crystal	symmetry	case	lab value	functional	volume per atom [A^3/atom]
Sr<sub>7</sub>Mn<sub>16</sub>GeF<sub>48</sub>	P31m	-	-	HSE06	15
Ag<sub>4</sub>AlTe<sub>2</sub>I<sub>3</sub>	I-4m2	-	-	r2SCAN+rVV10	33
Re<sub>23</sub>OsAl<sub>24</sub>Si<sub>24</sub>H	P1	no spin	-	r2SCAN	13
Ta<sub>5</sub>Ge<sub>3</sub>B	P6<sub>3</sub>/mcm	-	-	r2SCAN	15
Sr2AlSi2O6N	P-421m	-	-	r2SCAN	13
TlLaO<sub>3</sub>	Pnma	-	-	r2SCAN	15
ordered ZnSe<sub>0.5</sub>S<sub>0.5</sub>	P-4m2	-	-	r2SCAN	21
CaAs2O6	P-31m	-	-	r2SCAN+rVV10	11
LaSc(BO<sub>3</sub>)<sub>2</sub>	R-3	-	-	r2SCAN	12
Ti<sub>2</sub>NiAg<sub>2</sub>	I4/mmm	-	-	r2SCAN	16
Ba<sub>12</sub>CoMo<sub>11</sub>O<sub>48</sub>	C2	-	-	r2SCAN+U	17
AlSb2	Cmc21	-	-	r2SCAN+rVV10	32
CaCu<sub>2</sub>SiSe<sub>4</sub>	I-42m	-	-	r2SCAN+rVV10	23
BiAsTe<sub>3</sub>	C2/m	-	-	r2SCAN+U+rVV10	32
Nb<sub>2</sub>Mo<sub>3</sub>Ni<sub>7</sub>P<sub>11</sub>S<sub>2</sub>	P3m1	-	-	r2SCAN	14
Sr<sub>2</sub>BN<sub>2</sub>Br	R-3m	-	-	r2SCAN	22
CsSbSe2	P-1	no spin	CsSbSe2 (P21/c): volume = 35.65 Å³/atom (diffraction)	r2SCAN	41
ScCrO<sub>4</sub>Cl	C2/m	-	-	r2SCAN	14
In<sub>4</sub>Al<sub>2</sub>Si<sub>3</sub>O<sub>11</sub>	P2<sub>1</sub>2<sub>1</sub>2	-	-	HSE06	17
CsAuTlIn<sub>3</sub>	Cmcm	-	-	r2SCAN+rVV10	29
ZnSb<sub>2</sub>F<sub>8</sub>	C2/m	-	-	r2SCAN+rVV10	14
CaV<sub>3</sub>O<sub>6</sub>	C2/m	-	-	r2SCAN	12
LiGeO<sub>2</sub>F	Pm	-	-	r2SCAN+rVV10	9
Ca2SiS4	Pnma	-	-	HSE06	25